Calculated properties

germanium carbide, freestanding sheet / GGA-PBE / calculated electronic band gap 2.12 eV
Ca<sub>2</sub>As in I4/mmm, #139 / GGA-PBE (remark: doubtful) / elastic constant C<sub>44</sub> 28.11 GPa / Poisson's ratio (Hill) 0.189 / longitudinal acoustic velocity (polycrystalline average) 5.065 km/s / transverse acoustic velocity v<sub>T</sub> in polycrystalline form 3.138 km/s / Debye temperature from elastic wave velocities 340.4 K
Ag<sub>2</sub>CuIn<sub>3</sub>Sn<sub>2</sub> in Pm, #6 / GGA-PBE / density of states within about 0.2 eV of the Fermi energy 0.377 states/eV per atom
In<sub>6</sub>P<sub>3</sub>As<sub>2</sub>Sb in P3m1, #156, -0.5% biaxial strain parallel to (0001) / GGA-PBEsol / calculated electronic band gap 0.00 eV
Hf2SnGeO8 in Cmmm / SCAN / directional harmonic mean hole mass ⟨1/m<sub>h</sub>*⟩⁻¹ 1.748 m₀
ThRh<sub>2</sub> in P6<sub>3</sub>/mmc, #194, at 4.5 gigapascals / r2SCAN+SOC / volume per atom 18.4 Å^3/atom; vs expt.: ThRh2 (P63/mmc) at ambient pressure: volume 18.09 Å³/atom (diffraction)
Ag2In4Sn in I4mm, +2.4% biaxial strain in the (100) plane / GGA-PBE / density of states within about 0.2 eV of the Fermi energy 0.432 states/eV per atom
InGa<sub>2</sub>AlO<sub>6</sub> in Cm, #8, +1.5% (010) biaxial strain, out-of-plane dimension fixed / HSE06@PBE / calculated smallest valence-to-conduction band gap at the same k-point 3.438 eV